When pyrite-type RuTe<sub>2</sub>(001) surface (film thickness 12.8 Å) is calculated with r2SCAN+rVV10, the CBM depth below vacuum is 4.5 eV.
We ran PBE on WSiC<sub>2</sub> (P6<sub>3</sub>mc, #186) (remark: doubtful: it includes the strain energy of another functional's geometry) and found that its E<sub>form</sub> is 0.3 eV/atom.
We ran LDA on 4H-SiC(10-10) surface (P6<sub>3</sub>mc, #186) (5.3-Å-thick slab passivated with hydrogen) and found that its VBM depth below vacuum is 5.3 eV.
When a substitutional silver impurity at the manganese site (Ag<sub>Mn</sub>) (next to 4 Fe and 4 Mn) in Mn<sub>3</sub>Fe<sub>3</sub>Co<sub>2</sub> (P-4m2, #115) (substitution level 1/12) is calculated with SevenNet-l3i5 (machine-learned potential), the substitution energy E<sub>sub</sub> is 1.7 eV.
We ran PBE on a neutral nitrogen vacancy (V<sub>N</sub>) (site 1 of 3) in In<sub>2</sub>ScN<sub>3</sub> (Cmc2<sub>1</sub>, #36) (24-atom host supercell) and found that its average outward breathing displacement of the defect's nearest neighbours is -0.049 angstrom and its maximum change in position of a host atom is 0.135 angstrom.
We ran r2SCAN+rVV10 on epsilon-Ti<sub>2</sub>N(001) surface (film thickness 6.0 Å) and found that its density of states within about 0.2 eV of the Fermi energy is 0.973 states/eV per atom.
When Hf<sub>2</sub>Ta<sub>2</sub>VC<sub>5</sub> (R3m, #160) is calculated with PBEsol, the lattice constant a is 3.151 angstrom and the lattice parameter c is 38.34 angstrom.
We ran PBE on NbW(010) surface (Cmmm, #65) (film thickness 4.6 Å) and found that its work function φ is 4.5 eV.
When a substitutional niobium impurity at the titanium site (Nb<sub>Ti</sub>) in ZrTiO<sub>4</sub> (Pmn2<sub>1</sub>, #31) (substitution level 1/4) is calculated with PBE (remark: doubtful), the total magnetization of the cell is 0.185 Bohr magnetons and the maximum site-projected spin moment is 0.055 Bohr magnetons.
Measurements on AlAs (F-43m) find an ionisation energy of 6 eV. We ran HSE06 on the (110) surface of zinc-blende AlAs (F-43m) (10.1 Å film) and found that its VBM depth below vacuum is 5.8 eV.
When a substitutional iron impurity at the ruthenium site (Fe<sub>Ru</sub>) in CaLa<sub>2</sub>RuO<sub>6</sub> (R-3, #148) (substitution level 1/4) is calculated with PBE, the total magnetization of the cell is 7.998 Bohr magnetons and the maximum site-projected spin moment is 1.610 Bohr magnetons.
We ran PBEsol on Cd<sub>2</sub>As<sub>3</sub>P (C2, #5) and found that its effective mass of electrons is 0.23 m_e.
We ran PBE on PdPtTe<sub>2</sub>(11-20) surface (R3m, #160) (film thickness 4.0 Å) and found that its surface energy is 0.4 J m⁻².
We ran PBEsol on Ga<sub>4</sub>AlN<sub>5</sub>(100) surface (I-4, #82) (film thickness 7.1 Å) and found that its surface energy is 3.5 J m⁻².
We ran PBE on a (100)-oriented film of BaAl<sub>4</sub> (ca. 9 Å thick, outermost aluminum exchanged for lead) and found that its work function φ is 3.4 eV.
When InAlO<sub>3</sub> (Cm, #8) is calculated with PBE, the mass per unit volume is 5.370 g/cm³, the average nearest-neighbor distance is 1.916 angstrom, the lattice constant a is 12.14 angstrom, the cell parameter along the b axis is 3.128 angstrom, the lattice parameter c is 6.463 angstrom and the β angle of the conventional unit cell is 106.9 deg.
When GaN (Cmc2<sub>1</sub>, #36) (with -1.2% equibiaxial strain applied parallel to (11-20)) is calculated with PBEsol, the lattice constant a is 3.207 angstrom, the cell parameter along the b axis is 5.444 angstrom and the lattice parameter c is 5.121 angstrom.
We ran PBE on Hf<sub>2</sub>NbZr<sub>2</sub>N<sub>5</sub> (C2/m, #12) and found that its calculated band gap is 0.0 eV.
We ran LDA on MnNiO<sub>2</sub> (P4/mmm, #123) (remark: not the ground state; doubtful: it includes the strain energy of another functional's geometry) and found that its E<sub>form</sub> is -1.1 eV/atom.
When a 2D sheet of 1T-TiSe<sub>2</sub> (P-3m1, #164) (4 ML) is calculated with PBE+D3(BJ), the density of states within about 0.2 eV of the Fermi energy is 0.304 states/eV per atom.
We ran SCAN on CuInS<sub>2</sub>(11-20) surface (P3m1, #156) (film thickness 5.9 Å) (remark: doubtful: it includes the strain energy of another functional's geometry) and found that its surface energy is 0.4 J m⁻².
When bulk HfO2 (monoclinic, P21/c) is measured, the smallest direct gap is 5.61 eV (powder, 300 K, diffuse reflectance). We ran LDA on a 2D sheet of HfO<sub>2</sub> (P-3m1, #164) (2 ML) and found that its calculated E<sub>g</sub> (direct) is 4.934 eV.
We ran PBEsol on the (100) surface of FeB-type HfSi (Pnma) (10.2 Å film) (remark: doubtful: the k-mesh, or the interpolation on it, may be too coarse) and found that its density of states within about 0.2 eV of the Fermi energy is 0.496 states/eV per atom.
When HfThSi<sub>2</sub>O<sub>8</sub> (I-4m2, #119) is calculated with PBEsol, the E<sub>form</sub> is -3.3 eV/atom.
We ran PBE on TaAsO<sub>5</sub> (P4/nmm, #129) and found that its cell volume per atom is 13 Å^3/atom.
We ran HSE06 on Ge<sub>2</sub>STe(010) surface (Cm, #8) (film thickness 6.0 Å) and found that its calculated band gap is 0.9 eV.
We ran PBE+D3(BJ) on a 2D sheet of Ge<sub>2</sub>MoCrTe<sub>6</sub> (R3, #146) (1-layer-thick film) and found that its energy of cleavage is 0.5 J m⁻².
When GeTi<sub>2</sub>O<sub>6</sub>(001) surface (C2, #5) (film thickness 11.9 Å) is calculated with PBE, the CBM depth below vacuum is 3.6 eV.
When Ag<sub>3</sub>As(0001) surface (P6<sub>3</sub>/mmc, #194) (film thickness 7.2 Å) is calculated with r²SCAN, the calculated band gap is 0.0 eV.
When KTiSe<sub>2</sub>(11-20) surface (R3m, #160) (film thickness 3.7 Å) is calculated with LDA (remark: doubtful: it includes the strain energy of another functional's geometry), the surface energy is 0.4 J m⁻².
When Si<sub>7</sub>Ge<sub>3</sub>CSn<sub>3</sub> (Cm, #8) is calculated with PET-MAD-S 1.6 (machine-learned potential), the G<sub>VRH</sub> is 46.75 GPa, the Young's modulus (Voigt–Reuss–Hill average) is 116.2 GPa, the highest phonon frequency at q = 0 for the cell used in the calculation is 689.0 1/cm, the Poisson's ratio (Voigt–Reuss–Hill average) is 0.243, the polycrystalline longitudinal elastic wave velocity v<sub>l</sub> is 5.686 km/s and the polycrystalline shear wave velocity is 3.312 km/s.
We ran PET-OMAD-S (machine-learned potential) on Sn<sub>2</sub>Pb<sub>2</sub>SeS<sub>3</sub> (I4/mmm, #139) and found that its bulk modulus B<sub>0</sub> is 54 GPa.